Simulation summary

## W-Co-Ni compound WCo₂Ni (I4/mmm, no. 139)
PBEsol results
remark: without LO-TO splitting
highest phonon wavenumber at q = 0 (without LO–TO splitting): 255 1/cm

## SnPtS₂Se₂ (P3̄m1, no. 164), (0001) plane strained biaxially by -1%
r2SCAN+D3(BJ) results
remark: without LO-TO splitting
highest phonon wavenumber at q = 0 (without LO–TO splitting): 352 1/cm

## L12 AuNi₃
PET-OMat-S (machine-learned potential) results
remark: without LO-TO splitting
highest phonon wavenumber at q = 0 (without LO–TO splitting): 244 1/cm

## InAl3P2Bi2 (Cmm2)
PBEsol results
remark: without LO-TO splitting
highest phonon wavenumber at q = 0 (without LO–TO splitting): 367 1/cm

## Y2Zn2AsSbO2 (P4mm)
r²SCAN results
remark: without LO-TO splitting
highest phonon wavenumber at q = 0 (without LO–TO splitting): 485 1/cm

## Sr-Ca-La-Ni compound SrCa₂LaNi (P4/mmm, no. 123), -2.25% biaxial strain in (100), no Poisson relaxation
r²SCAN results
remark: without LO-TO splitting
highest phonon wavenumber at q = 0 (without LO–TO splitting): 206 1/cm

## Ga₅PAs₃Sb (R3m, no. 160)
PBEsol results
remark: without LO-TO splitting
highest phonon wavenumber at q = 0 (without LO–TO splitting): 348 1/cm

## CaZn2Cu4 (I4/mmm)
PBEsol results
remark: without LO-TO splitting
highest phonon wavenumber at q = 0 (without LO–TO splitting): 268 1/cm

## EuRhSi (europium rhodium silicide) (P4/nmm, no. 129)
HSE06 results
remark: doubtful: it relaxed to a cell whose proportions differ from the given one's by over 8%; without LO-TO splitting
highest phonon wavenumber at q = 0 (without LO–TO splitting): 362 1/cm

## ScY2N3 (Immm)
PET-OMat-S (machine-learned potential) results
remark: without LO-TO splitting
highest phonon wavenumber at q = 0 (without LO–TO splitting): 513 1/cm

## ScCN2F (Cmcm)
LDA results
remark: without LO-TO splitting
highest phonon wavenumber at q = 0 (without LO–TO splitting): 2115 1/cm

## CN (Pnnm, no. 58)
optB88-vdW results
remark: without LO-TO splitting
highest phonon wavenumber at q = 0 (without LO–TO splitting): 1304 1/cm
lab value: CN (Pbca): highest zone-centre phonon = 2340 cm⁻¹ (20 K, Raman spectroscopy)